With rSCAN, we obtain for a (010) film of HfO4Zr (~10 Å thick, indexed on the ordered crystal's axes) an E_vac − E_VBM of 7.44 eV.
Calculations on a sheet of MoSTe (P-3m1, No. 164) (1-layer) with PBE+D3(BJ) (remark: doubtful) yield an E_vac − E_VBM of 4.46 eV.
Calculations on a sheet of monoclinic InSe (1-layer) with PBE+D3(BJ) yield an E_vac − E_VBM of 5.44 eV.
With optB88-vdW, we obtain for a sheet of 2H-Te2W (layer count 3) an E_vac − E_VBM of 4.81 eV.
Calculations on a sheet of Hf3S4Se4Zr (Pm, No. 6) (layer count 2) with PBE+D3(BJ) yield an E_vac − E_VBM of 5.75 eV.
With r2SCAN+rVV10, we obtain for the (010) surface of In3AlP4 (Cm) (8.3 Å film) an E_vac − E_VBM of 5.65 eV.
Calculations on the (11-20) face of Al2AsP (R3m, No. 160) (5.9 Å slab) with PBE+D3(BJ) yield an E_vac − E_VBM of 5.44 eV.
Calculations on Al substituting for Pb in a sheet of PbO (25% Al) with HSE06@PBE (remark: doubtful) yield an E_vac − E_VBM of 3.06 eV.
With DFT-HSE06, we obtain for the (11-20) face of α-CoNaO2 (10.1 Å slab) an E_vac − E_VBM of 4.88 eV.
Calculations on a sheet of BiSb3Te6 (Cm, No. 8) (1-layer) with PBE+D3 yield an E_vac − E_VBM of 5.02 eV.
With PBE0@PBE, we obtain for the (100) face of AgLiS (Cmcm, No. 63) (9.0 Å slab) an E_vac − E_VBM of 6.17 eV.
Calculations on the (001) surface of rutile GeO2 (P42/mnm) (8.7 Å film) with DFT-PBEsol yield an E_vac − E_VBM of 7.04 eV.
Calculations on a sheet of Ga3Se2Te with DFT-PBE yield an E_vac − E_VBM of 5.58 eV.
With DFT-PBEsol, we obtain for a (110) film of AsIn (≈9 Å thick, As → Sb substitution at the outermost As sites) an E_vac − E_VBM of 4.46 eV.
With DFT-PBEsol, we obtain for the (11-20) face of GaInPSb (R3m, No. 160) (6.3 Å slab) an E_vac − E_VBM of 4.89 eV.
With PBE+D3(BJ), we obtain for a sheet of 3R-MoS2 (1-layer) an E_vac − E_VBM of 5.92 eV. As measured, MoS2 (2H monolayer, P63/mmc) has an ionisation energy of 6.02 eV (monolayer, UPS).
With rVV10, we obtain for the (100) face of In2S2Se (C2, No. 5) (4.9 Å slab) an E_vac − E_VBM of 6.10 eV.
With DFT (LDA), we obtain for the (11-20) face of Ge2Sn (P-3m1, No. 164) (H-terminated 8.6 Å slab) an E_vac − E_VBM of 4.62 eV.
Calculations on a sheet of InGaTe2 (P63mc) (1 layer) with optB86b-vdW (remark: doubtful) yield an E_vac − E_VBM of 5.43 eV.
With DFT-PBEsol, we obtain for the (10-10) face of C2HfTi (R-3m, No. 166) (3.6 Å slab) an E_vac − E_VBM of 3.89 eV.
With DFT-PBEsol, we obtain for the (001) face of monoclinic HfO2 (P21/c, No. 14) (7.8 Å slab) an E_vac − E_VBM of 7.25 eV.
With DFT-PBEsol, we obtain for the (11-20) face of AlAsGa2P2 (P3m1, No. 156) (3.9 Å slab) an E_vac − E_VBM of 5.61 eV.
With DFT-PBEsol, we obtain for the (10-10) surface of AlVC2 (P63mc) (14.2 Å film) an E_vac − E_VBM of 5.17 eV.
With DFT-r2SCAN, we obtain for the (0001) face of corundum-type Lu2S3 (12.0 Å slab) an E_vac − E_VBM of 7.51 eV.
Calculations on the (001) face of orthorhombic ClKO4 (7.4 Å slab) with DFT-PBE yield an E_vac − E_VBM of 7.45 eV.
With DFT-PBE, we obtain for the (11-20) surface of Hg5S3Te2 (R3m) (4.4 Å film) an E_vac − E_VBM of 5.32 eV.
With DFT (LDA), we obtain for the (11-20) face of GeSSnTe (R3m, No. 160) (6.2 Å slab) an E_vac − E_VBM of 4.73 eV.
Calculations on a (001) film of AlN3Sc2 (≈13 Å thick, Sc → In substitution at the outermost Sc sites) with DFT-PBE yield an E_vac − E_VBM of 3.32 eV.
Calculations on the (10-10) surface of wurtzite AlAs (P63mc) (17.4 Å film) with DFT-PBEsol yield an E_vac − E_VBM of 5.35 eV. Experimentally, AlAs (F-43m) has an ionisation energy of 6 eV.
Calculations on the (100) face of O2Zr (Pca21, No. 29) (7.9 Å slab) with r2SCAN0 yield an E_vac − E_VBM of 9.05 eV.
Calculations on a sheet of CdF2 with DFT-PBE yield an E_vac − E_VBM of 8.77 eV.
Calculations on a sheet of HfSe8Sn3 (P2/m, No. 10) (1-layer) with PBE+D3(BJ) yield an E_vac − E_VBM of 5.79 eV.